Simulation summary

GAM run on Sn₂Se₃ [No. 166] finished: mean density of states in a window of roughly ±0.4 eV centred on E_F = 0.434 states/eV per atom
optB88-vdW run on (110) BaZnO₂ surface [No. 33], d_slab = 9.6 Å finished: ionisation energy = 2.92 eV
r²SCAN run on La₂Pt₃IrSn₄ [No. 21], neutral Sn vacancy (site 1 of 3), calculated in a cell of 30 atoms finished: mean outward displacement of first-shell atoms from the defect site = 0.016 Å, maximum change in position of a host atom = 0.112 Å
HSE run on (010) orthorhombic AgGaS₂ surface, d_slab = 11.9 Å finished: calculated band gap E_g = 2.71 eV; vs experimental value: AgGaS2 (Pna21): band gap 2.7 eV (nanostructure, 295 K, optical absorption)
r²SCAN+rVV10 run on CoTeS [No. 156], free-standing 2D crystal, 2L finished: average nearest-neighbor distance = 2.339 Å, thickness d from the bottommost to the topmost atom = 8.274 Å, average spacing between adjacent layers = 5.612 Å
GGA-PBEsol run on (001) CoPt surface [No. 141], d_slab = 9.4 Å finished: magnetization M = 1.18 μB per atom
SevenNet-0+D3(BJ) (machine-learned potential) run on Sc₂Se₃ [No. 166] finished: lowest q = 0 optical phonon frequency ν_opt (minus sign if imaginary) = 64.19 1/cm
r²SCAN run on Pd₁₅CuIn₄ [No. 123], neutral Pd vacancy (site 5 of 6), relative to the pure elements, supercell of 40 atoms finished: ΔE_f = 1.09 eV
HSE run on In2Ga3Al3N8 [Cm], neutral N vacancy (site 1 of 8), 32-atom cell, from the pure elements (remark: doubtful: it includes the strain energy of another functional's geometry) finished: ΔE_f = 4.11 eV
r²SCAN+rVV10 run on (100) MoNiSi surface [No. 62], d_slab = 11.9 Å (remark: doubtful: it includes the strain energy of another functional's geometry) finished: surface energy per unit area = 3.35 J/m^2
MACE-MPA-0 (machine-learned potential) run on (100) Pt₂CuAl surface [No. 139], d_slab = 9.9 Å finished: surface energy per unit area = 1.64 J/m^2
GGA-PBEsol run on ScPdAu₄, (010) slab, ca. 9 Å thick, in the ordered crystal's own setting, outermost Au sites occupied by Ag finished: mean density of states in a window of roughly ±0.2 eV centred on E_F = 0.509 states/eV per atom
PET-OMAD-S (machine-learned potential) run on In₂TaNbN₄ [No. 187] finished: formation enthalpy = -0.47 eV/atom
HSE run on Cs₃RbBa₄As₂Sb₂ [No. 107] finished: cell volume per atom = 49.3 Å3/atom
r²SCAN run on Li₂BaGeO₄ [No. 121] finished: electron effective mass m* = 0.47 m_e
GGA-PBEsol run on Ba4Zn2PNAs2 [Pm] finished: bulk modulus B_0 = 40 GPa
r²SCAN+SOC run on (10-10) Sc₆Sn₂Si surface [No. 189], d_slab = 13.3 Å finished: mean density of states in a window of roughly ±0.2 eV centred on E_F = 1.342 states/eV per atom
r²SCAN run on MnP-type PdSi [No. 62], substitutional As on the Pd site, 1 out of 16 finished: mean density of states in a window of roughly ±0.4 eV centred on E_F = 0.302 states/eV per atom
r²SCAN run on Zr₂Ti₂GeSi [No. 99], substitutional Ga on the Si site, 1 out of 4 finished: cell parameter a = 3.822 Å, cell parameter along the c axis = 7.386 Å, average bond length at the dopant site (9 nearest neighbors) = 2.773 Å, change in average atomic volume = 0.611 %
HSE run on pyrochlore In₂Ge₂O₇, substitutional Ca on the In site, 1 out of 8 finished: total magnetization of the cell = 1 Bohr magnetons
r²SCAN run on (110) MgVCo₂ surface [No. 123], d_slab = 8.1 Å (remark: doubtful) finished: mean density of states in a window of roughly ±0.2 eV centred on E_F = 0.742 states/eV per atom, near-E_F spin polarization = -30.10 %, maximum local spin moment = 1.417 Bohr magnetons
GGA-PBEsol run on Hf3TiAs4 [P3m1] (remark: without LO-TO splitting) finished: top zone-centre optical mode = 288 1/cm
DFT-LDA run on (11-20) Mg₂Cd₃S₄Se surface [No. 160], d_slab = 4.1 Å finished: calculated band gap E_g = 2.36 eV
AK13 run on Cu2ZnSiSe4 [Pmn21], Bi substituting for Si, 1 in 4 finished: total magnetization of the cell = 0.928 Bohr magnetons, maximum local spin moment = 0.112 Bohr magnetons